## I6NbPd (space group C2/m)
r2SCAN+rVV10 results
ΔH_f: -0.4 eV/atom

## FeHf2Si (space group Cmcm)
r²SCAN results
ΔH_f: -0.5 eV/atom

## SrIn2Se4 (space group I422)
r2SCAN+rVV10 results
ΔH_f: -1.2 eV/atom

## Al2C2HfNb3 (space group P3m1)
r²SCAN results
ΔH_f: -0.6 eV/atom

## Tl4MgU3Te8 (space group R-3m)
r2SCAN+rVV10 results
ΔH_f: -0.8 eV/atom

## MnO8RbS2 (space group C2/m)
r2SCAN+U results
ΔH_f: -1.8 eV/atom

## BaIn2Mg2 (space group I4/mmm)
r²SCAN results
ΔH_f: -0.4 eV/atom

## Ag2In3La2 (space group C2/m)
r²SCAN results
ΔH_f: -0.5 eV/atom

## LiRaFeF6 (space group P312)
r2SCAN+U results
ΔH_f: -3.3 eV/atom

## ScTiRh2 (space group P4/mmm)
r²SCAN results
ΔH_f: -0.9 eV/atom

## URhGeO (space group P4/nmm)
r²SCAN results
ΔH_f: -1.8 eV/atom

## Br2Ge2O (space group C2/m)
r2SCAN+rVV10 results
ΔH_f: -0.8 eV/atom

## CaSc3Fe (space group Pm-3m)
r²SCAN results
ΔH_f: 0.1 eV/atom

## K2Hg2SbAs (space group P3m1)
r2SCAN+rVV10 results
ΔH_f: -0.4 eV/atom

## TmAu (space group Cmcm)
r²SCAN results
ΔH_f: -1.0 eV/atom

## BaHgCr2O8 (space group R-3)
r²SCAN results
ΔH_f: -1.9 eV/atom

## Br4I3SV3 (space group Cm)
r2SCAN+U+rVV10 results
ΔH_f: -0.8 eV/atom

## F8NbTl3 (space group P6_3mc)
r²SCAN results
ΔH_f: -2.7 eV/atom

## AsLa3Te2 (space group C2/m)
r2SCAN+rVV10 results
ΔH_f: -1.9 eV/atom

## K5P4SrTa (space group Cc)
r2SCAN+rVV10 results
ΔH_f: -0.8 eV/atom

## O6PuRb5 (space group C2/m)
r²SCAN results
ΔH_f: -2.1 eV/atom

## C2GaHf4In (space group P-6m2)
r²SCAN results
ΔH_f: -0.8 eV/atom

## AgBr6NaOs (space group P-31c)
r2SCAN+rVV10 results
ΔH_f: -0.6 eV/atom

## MoRu2V5 (space group I4/mmm)
r²SCAN results
ΔH_f: -0.3 eV/atom

## LiSrCrF6 (space group P312)
r2SCAN+U results
ΔH_f: -3.5 eV/atom

## CaCd5O6 (space group C2/m)
r²SCAN results
ΔH_f: -1.6 eV/atom

## Au2Nb2Ta (space group I4/mmm)
r²SCAN results
ΔH_f: -0.2 eV/atom

## Ni5Th (space group P6/mmm)
r²SCAN results
ΔH_f: -0.4 eV/atom
expt.: formation enthalpy = -209 kJ/mol, or -0.361 eV per atom (give or take 0.02, by direct synthesis calorimetry)

## Ga2Pu (space group P6/mmm)
r²SCAN results
ΔH_f: -0.5 eV/atom
expt.: formation enthalpy = -189.9 kJ/mol (solution calorimetry)

## Nb4VW3 (space group Pmmm)
r²SCAN results
ΔH_f: 0.0 eV/atom

## Fe2OTe3Zn2 (space group P-4m2)
r²SCAN results
ΔH_f: -0.3 eV/atom

## Sr3SnS4 (space group Pmmm)
r2SCAN+rVV10 results
ΔH_f: -2.0 eV/atom